First-principles data

Formula & Space group & Functional & Result & observed \\
\hline
AgBiCr$_{2}$O$_{8}$ & P$\bar{3}$m1 & r²SCAN shifted to the HSE06 gap & real part of the refractive index at 589 nm with the electric field perpendicular to c 2.40; refractive index n$_{c}$ at 589 nm 2.30 & - \\
dicesium chromate (Cs$_{2}$CrO$_{4}$) & Pnma & r²SCAN shifted to the HSE06 gap & refractive index along the a axis at 589 nm 1.87; refractive index at 589 nm for light polarized along b 1.87; refractive index n$_{c}$ at 589 nm 1.86 & refractive index = 1.75 (powder, at 589 nm, least principal value, grain immersion in white light) \\
AmBrF & P4/nmm & r²SCAN shifted to the HSE06 gap & real part of the refractive index at 589 nm with the electric field perpendicular to c 2.19; refractive index n$_{c}$ at 589 nm 2.11 & - \\
FrNiGaF$_{6}$ & Imma & r²SCAN+U shifted to the HSE06 gap & refractive index along the a axis at 589 nm 1.55; refractive index at 589 nm for light polarized along b 1.53; refractive index n$_{c}$ at 589 nm 1.54 & - \\
Sr$_{2}$GaRhO$_{5}$ & Cmc2$_{1}$ & r²SCAN shifted to the HSE06 gap & refractive index along the a axis at 589 nm 2.33; refractive index at 589 nm for light polarized along b 2.21; refractive index n$_{c}$ at 589 nm 2.08 & - \\
CoSb$_{2}$O$_{3}$I$_{2}$ & P$\bar{1}$ & r²SCAN+U+rVV10 shifted to the HSE06 gap & principal index of refraction at λ = 589 nm with vibration direction 38° from c 2.29; refractive index at 589 nm for light polarized along b 2.53; index of refraction at 589 nm along a principal axis tilted 30° from a 2.65 & - \\
Au$_{2}$P$_{7}$ & C2/m & r²SCAN shifted to the HSE06 gap & index of refraction at 589 nm along a principal axis tilted 42° from a 4.32; refractive index at 589 nm for light polarized along b 4.45; principal index of refraction at λ = 589 nm with vibration direction 24° from c 4.67 & - \\
KNa$_{2}$PbF$_{8}$ & P2/m & r²SCAN shifted to the HSE06 gap & principal index of refraction at λ = 589 nm with vibration direction 17° from c 1.39; refractive index at 589 nm for light polarized along b 1.42; index of refraction at 589 nm along a principal axis tilted 17° from a 1.54 & - \\